SnCu2MgSe4 (space group #12) was studied in DFT-PBE, where its density equals 5.773 g/cm³, its mean distance to the nearest neighbour equals 2.594 Å, its lattice constant a equals 12.69 Å, its lattice constant b equals 3.764 Å, its lattice constant c equals 7.085 Å and its β of the conventional cell equals 94.77 °. As measured, SnCu2MgSe4 (tetragonal, I-42m) has a density of 5.197 g/cm³ (polycrystal, calculated from X-ray cell).
PbAl10InBa10 (space group #25) was studied in MACE-MPA-0 (machine-learned potential), where its volume equals 32.9 Å³/atom.
Within GLLB-SC, AlGaInP3 (space group #156) (+2.4% shear strain between [1-100] and [0001]) is found to have a hole mass (harmonic mean over directions) of 0.290 m_e.
wurtzite AlAs (space group #186) was studied in LAK, where its volume equals 23.6 Å³/atom. In the lab, AlAs (F-43m) shows a volume of 22.67 Å³/atom (diffraction).
Within DFT-PBEsol, Si3N4 (space group #227) (on the lattice of Ge3N4) (remark: without LO-TO splitting) is found to have a highest zone-center phonon of 725 cm-1. In experiments on unstrained Si3N4 (P63/m), the highest zone-centre phonon is 1047 cm⁻¹ (Raman).
SnSiGe2 (space group #122) (-2% biaxial strain in the (001) plane) was studied in PET-MAD-S 1.6 (machine-learned potential), where its volume equals 24.2 Å³/atom.
Bi2Au3 (space group #164) was studied in DFT-PBE, where its theoretical band gap equals 0.00 eV.
TiVO3 (space group R3c) (-2% biaxial strain in the (10-10) plane) was studied in DFT (r2SCAN), where its largest spin moment on one atom equals 2.111 μB, its energy relative to the unstrained cell equals 8.718 meV/atom and its mean in-plane stress, positive in tension equals -6.510 GPa.
An isolated sheet of WTe2 (+2% biaxial strain in its plane) was studied in MACE-MPA-0 (machine-learned potential), where its energy relative to the unstrained cell equals 12.56 meV/atom and its mean in-plane stress, positive in tension equals 2.645 N/m.
Within PET-OMat-S (machine-learned potential), Al3ScN4 (space group #221) is found to have a shear modulus (Hill average) of 174.8 GPa, a Young's modulus (Hill average) of 414.9 GPa, an elastic constant C11 of 386.8 GPa, an elastic constant C12 of 137.4 GPa and an elastic constant C44 of 219.2 GPa.
4H-SiC was studied in DFT-PBEsol, where its volume equals 10.3 Å³/atom. As measured, SiC (R3m) has a volume of 10.34 Å³/atom (diffraction).
Within PET-MAD-S 1.6 (machine-learned potential), TiWO4 (space group #65) (+3% uniaxial strain along [010]) is found to have a volume of 11.0 Å³/atom.
TiMo2N3 (space group P63/mmc) was studied in PET-OMat-S (machine-learned potential), where its bulk modulus equals 313 GPa.
Within SevenNet-0 (machine-learned potential), PbCaZr2O6 (space group R3m) is found to have a formation energy of -2.81 eV/atom.
Within DFT-PBE, HgZn (space group P4/mmm) is found to have a lowest optical phonon at the zone centre (negative if imaginary) of 45.29 cm⁻¹.
C54-TiSi2 was studied in DFT (r2SCAN), where its density of states within about 0.2 eV of the Fermi level equals 0.346 states/eV per atom and its melting point equals 1780 K. When it is measured, the melting point is 1540 °C, or 1813 K (C54 orthorhombic).
AgAu (space group #123) was studied in CHGNet 0.3.0 (machine-learned potential) (remark: without LO-TO splitting), where its highest zone-center phonon equals 103 cm-1.
Within MACE-MPA-0 (machine-learned potential), Mg2GeSiN4 (space group #7) (+3% shear strain between [100] and [010]) is found to have an energy relative to the unstrained cell of 2.496 meV/atom and a shear stress of 2.311 GPa.
Within LAK, SnSi2 (space group #225) is found to have a formation energy of 1.11 eV/atom.
Au3Na4 (space group #65) (-0.5% biaxial strain in the (001) plane) was studied in revPBE, where its theoretical band gap equals 0.00 eV.
PdTeSe (space group #156) was studied in PBE+D2, where its density of states within about 0.2 eV of the Fermi level equals 0.462 states/eV per atom.
Within DFT-PBE, GeSiO4 (space group #119) (on the lattice of SnSiO4) (remark: doubtful) is found to have a hole mass (harmonic mean over directions) of 4.283 m_e.
Within DFT-PBE, BaAg2GeS4 (space group I-42m) (+1% biaxial strain in the (001) plane) is found to have an electron effective mass of 0.20 m_e.
Zn4SnSe4Te (space group R3m) was studied in MACE-MPA-0 (machine-learned potential) (remark: doubtful: it includes the strain energy of another functional's geometry), where its formation energy equals -0.42 eV/atom.
Within PET-OMAD-S+D3(BJ) (machine-learned potential), YSc2N3 (space group C2/m) (C2/m order with 50% unlike pairs) is found to have a shear modulus (Hill average) of 149.1 GPa and a Young's modulus (Hill average) of 356.0 GPa.
Ge3Sc2Se3Te3 (space group #12) (at 1.5 GPa) was studied in DFT (r2SCAN), where its theoretical band gap equals 0.35 eV.
Within PBE+D3(BJ), BiSbSe3 (space group R3m) is found to have a lowest optical phonon at the zone centre (negative if imaginary) of 48.44 cm⁻¹.
NaCl-type SnSb was studied in WC, where its density of states within about 0.2 eV of the Fermi level equals 0.484 states/eV per atom and its mean Fermi velocity equals 12.91 10⁵ m/s.
Within r²SCAN+rVV10, SnWSe4 (space group #31) is found to have a density of states within about 0.4 eV of the Fermi level of 0.363 states/eV per atom.
luzonite-type Ga3InAs4 was studied in DFT (LDA), where its lowest optical phonon at the zone centre (negative if imaginary) equals 60.53 cm⁻¹.
ZrGe4SiN8 (space group #160) was studied in PET-OMAD-S (machine-learned potential), where its shear modulus (Hill average) equals 118.2 GPa, its Young's modulus (Hill average) equals 303.8 GPa, its elastic constant C11 equals 427.9 GPa, its elastic constant C12 equals 155.8 GPa, its elastic constant C13 equals 124.3 GPa and its elastic constant C33 equals 454.3 GPa.
Within PET-MAD-S 1.6 (machine-learned potential), Zn2STe (space group #156) (at 1 GPa) (remark: without LO-TO splitting) is found to have a highest zone-center phonon of 298 cm-1.